Calculated properties

MoSSe (#187), Nb-on-Mo substitution (Nb(Mo)) (next to 6 S), 1 out of 8 by MACE-MPA-0+D3(BJ) (machine-learned potential) => substitutional energy -0.41 eV
MoSeTe (P-6m2), Al substituting for Mo (next to 6 Se), 1 in 8 by optB88-vdW (remark: doubtful: it includes the strain energy of another functional's geometry) => substitutional energy 1.92 eV
cubic strontium titanium trioxide by SevenNet-l3i5 (machine-learned potential) => atomic volume 12.3 Å3/atom [lab value: volume = 11.85 Å³/atom (diffraction)]
CdZnTe2 (P3m1), (11-20) surface, 8.8 Å film by GGA-PBE => E_surf 0.18 J/m2
B1 aluminium nitride(110) surface, d_slab = 5.7 Å by PBE0@PBE => E_vac − E_VBM 5.92 eV [lab value: AlN (P63mc): ionisation energy = 9.5 eV (air-exposed epitaxial film, unchanged after sputter and anneal, synchrotron ARUPS)]
alpha-SnO (P4/nmm), sheet, 3 layers by vdW-DF => E_vac − E_VBM 4.42 eV [lab value: SnO (P4/nmm): ionisation energy = 4.65 eV (film, p-type, measured in air, photoelectron spectroscopy in air)]
bcc indium metal(110) surface, d_slab = 5.4 Å by PBEsol+SOC => calculated E_gap 0.00 eV [lab value: bulk In (I4/mmm): band gap = 0 eV (a metal, no gap)]
MgAl7P8 (#115), long dopant–dopant distance by GGA-PBEsol => minimum Mg–Mg separation 5.578 Å